Calculated properties

Within PBEsol+SOC, Lu2Ni3MnGe4 [P-4m2] (remark: doubtful) is found to have a magnetization M of 0.2 μB per atom. Within HSE03, cubic potassium magnesium trichloride is found to have a calculated lowest direct bandgap of 5.994 eV. Within DFT-PBEsol, Ba2ZnB2O6 [R-3m] is found to have an electron effective mass of 0.46 mₑ. Within DFT-PBEsol, LiAgSi2 [P-6m2] is found to have a lowest zone-centre optic mode frequency (negative when imaginary) of 73.77 cm⁻¹. In the lab, NiO (Fm-3m) shows a volume of 9.12 Å³/atom (diffraction). Within DFT-PBEsol, NiO [Fm-3m] (spins ferromagnetic) is found to have an average volume per atom of 9 Å^3/atom. TaVIr10 [Imm2] was studied in PET-OMat-S (machine-learned potential), where its average volume per atom equals 15 Å^3/atom. Hf3VO8 [P-4m2] was studied in DFT-r2SCAN, where its maximum local spin moment equals 1.110 μB. Measurements on unstrained Bi2S3 (Pnma) find a band gap of 1.3 eV (298 K). Within MGGAC, Bi2S3 [P31c] (-0.8% biaxial strain in the (0001) plane) is found to have a calculated band gap E_g of 1.6 eV.